We ran DFT-PBE on Th3Pa(110) surface (space group Pm-3m) and found that its surface formation energy is 1.37 J m⁻². When VAs2 (space group C2/m) is calculated with DFT (r2SCAN), the ΔH_f is -0.43 eV atom⁻¹. We ran our DFT code (PBEsol) on HfO2: monoclinic HfO2 with 2 F and 1 Ti added, and 1 Hf and 1 O removed, structure eb3ad3 and found that its net change in energy since the start is 0.23 eV. When CsY4In5 (space group P4/mmm) is calculated with DFT-PBE, the crystal density is 5.88 g/cm3, the E_hull (compound itself excluded from the hull) is 61 meV atom⁻¹, the cohesive energy per atom is 3.30 eV atom⁻¹ and the total DOS at the Fermi energy is 0.54 per eV per atom. We ran hybrid DFT (HSE06) on Pr2SnO2S3 (space group Pnma) and found that its ΔH_f is -2.15 eV atom⁻¹. When HfV2N(001) surface (space group P4/nmm) is calculated with r2SCAN+rVV10, the vacuum work function is 2.74 eV. Measurements on ScAlO3 (Pnma) find a volume of 9.30 Å³/atom (diffraction). When ScAlO3 perovskite (space group Pnma) (compare: mixture) is calculated with RPBE, the volume V from the Hammer–Hansen–Nørskov functional (RPBE) is 9.78 Å³/atom and the RPBE formation energy is -3.028 eV atom⁻¹. When Y3PdAg2In3 (space group P-62m) is calculated with DFT (r2SCAN), the crystal density is 7.60 g/cm3, the E_hull (compound itself excluded from the hull) is 1 meV atom⁻¹, the cohesive energy per atom is 3.91 eV atom⁻¹ and the total DOS at the Fermi energy is 0.48 per eV per atom. When KLaHfO4 (space group P4/nmm) is calculated with DFT (r2SCAN), the total magnetic moment per atom is 0.00 Bohr magnetons per atom. We ran DFT (r2SCAN) on Pt5TlP (space group P4/mmm) and found that its theoretical VBM–CBM gap is 0.00 eV. When ZnAl2Se4 (I-4) is measured, the band gap is 3.5 eV (single crystal, 298 K). When ZnAl2Se4 (space group I-4) is calculated with hybrid DFT (HSE06), the theoretical minimum direct band gap is 3.36 eV. We ran DFT (r2SCAN) on K3LuSi2O7 (space group P63/mmc) and found that its crystal density is 3.86 g/cm3, its E_hull (compound itself excluded from the hull) is -59 meV atom⁻¹ and its cohesive energy per atom is 5.71 eV atom⁻¹. When V4GaGe2Si (space group I4/mcm) is calculated with DFT (r2SCAN), the crystal density is 6.67 g/cm3, the cohesive energy per atom is 4.54 eV atom⁻¹ and the total DOS at the Fermi energy is 0.604 per eV per atom. We ran DFT (r2SCAN) on the O self-interstitial in cesium zirconate (space group Cmc2_1) and found that its interstitial oxygen binding energy is 0.08 eV, its V(host + one O atom) − V(host) is 9.5 Å³ and its change in the cell's net magnetic moment due to a single oxygen interstitial is 0.00 μB. When BeAl2Se4 (space group I-4) is calculated with r2SCAN+rVV10, the total magnetic moment per atom is 0.00 Bohr magnetons per atom. We ran DFT (r2SCAN) on the (111) surface of LuNi2Ga (space group Fm-3m) (no spin) and found that its surface formation energy is 1.20 J m⁻². In experiments on Zn4B6O12S (I-43m), the volume is 9.68 Å³/atom (160 K, diffraction). We ran r2SCAN+rVV10 on Zn4B6O12S (space group I-43m) and found that its average volume per atom is 9.6 Å³/atom. We ran VASP (PBEsol) on GaAs, doped with 10^19.2 cm⁻³ Be, grown at 550 °C with anion share 0.7 and 10^−1 bar of hydrogen, annealed at 400 °C and found that its log10 of the hole concentration in cm⁻³ is 19.20, its acceptor level E_A is 0.0202 eV, its log10 of the compensating charge density in e/cm³ is 12.76 and its dopant supersaturation is -0.578 eV. We ran DFT (r2SCAN) on ZrGeSi (space group Cmcm) (nonmagnetic calculation) and found that its ΔH_f is -0.65 eV atom⁻¹. We ran r2SCAN+rVV10 on Ba2PI (space group R-3m) and found that its ΔH_f is -1.71 eV atom⁻¹. We ran DFT-PBEsol on LaB6 (space group Pm-3m) and found that its total magnetic moment per atom is 0.00 Bohr magnetons per atom. When ThNAt (space group P4/nmm) is calculated with r2SCAN+D4, the theoretical VBM–CBM gap is 2.96 eV. We ran hybrid DFT (HSE06) on ⅔ H + ⅓ Br on Si(111) at +0.5% strain and found that its E_ea is 4.43 eV. We ran G0W0@r2SCAN on beta-Li2SO4 (space group P21/c) and found that its minimum direct G0W0 band gap (r2SCAN starting point) is 10.24 eV and its energy of the minimum direct gap above E_g in r²SCAN-based G₀W₀ is 0.04 eV. We ran r2SCAN+rVV10 on Rb2AgSbCl6 (space group R-3) and found that its total magnetic moment per atom is 0.00 Bohr magnetons per atom. When ScTi10As12 (space group P31m) is calculated with DFT (r2SCAN), the total magnetic moment per atom is 0.00 Bohr magnetons per atom. We ran DFT (r2SCAN) on MgCuSi (space group P4/nmm) and found that its average volume per atom is 15.7 Å³/atom. When SnSiS3 (space group Pnma) is calculated with hybrid DFT (HSE06), the theoretical VBM–CBM gap is 2.25 eV. We ran r2SCAN+rVV10 on BaAg4S3 (space group R-3c) and found that its average volume per atom is 24.3 Å³/atom. When Ba2Pt2H(001) surface (space group Pmmn) is calculated with DFT (r2SCAN), the vacuum work function is 1.97 eV. We ran PET-MAD, on a structure that it relaxed and DFT didn't on the (111) surface of half-Heusler MgPtSb (space group F-43m) and found that its E_ads(H) (MLIP relaxation and energy) is -0.44 eV, its ΔE_ads of CO (ML potential for both geometry optimisation and energy) is -1.27 eV and its hydrogen adsorption energy minus CO adsorption energy, relaxed and evaluated with a machine-learning interatomic potential is 0.83 eV. We ran DFT (r2SCAN) on BaPd2Si(011) surface (space group Pnma) and found that its vacuum work function is 1.84 eV.